Compound & Space group & Case & Theory & Computed smallest direct gap [eV] & experiment \\
\hline
zinc-blende ZnS & F-43m & - & HSE06@PBE & 3.306 & band gap 3.7 eV (295 K, optical transmission) \\
beta-GaN & - & - & hybrid DFT (HSE06) & 2.790 & band gap 3.3 eV (zincblende, 0 K, direct) \\
Rb2KAsF6 & Fm-3m & - & HSE06@PBE & 5.979 & - \\
Pb2Zn2Se2TeS & P3m1 & - & DFT (PBEsol) & 1.202 & - \\
MgTiO₃ & I4/mcm & on the lattice of MgHfO3 & mBJ & 2.960 & unstrained MgTiO3 (geikielite, R-3): band gap 3.7 eV \\
zinc-blende BeS & F-43m & -1% uniaxial strain along [001] & GW (G₀W₀@LDA) & 7.166 & - \\
B1 LiCl & - & - & DFT (r2SCAN) & 7.295 & band gap 9.4 eV (rock salt, mostly low-temperature values) \\
low-temperature Li₃AsO₄ & - & +1.2% uniaxial strain along [001] & HSE06@PBE & 6.246 & - \\
HfZr₂TiO₈ & Pmm2 & - & DFT (PBEsol) & 1.774 & - \\
Sn₂WSiO₈ & R3m & - & DFT (PBEsol) & 2.040 & - \\
YAlO3 & R-3c & - & revPBE & 5.196 & - \\
KMgYN2 & P-4m2 & at 4 GPa & TPSS & 1.870 & - \\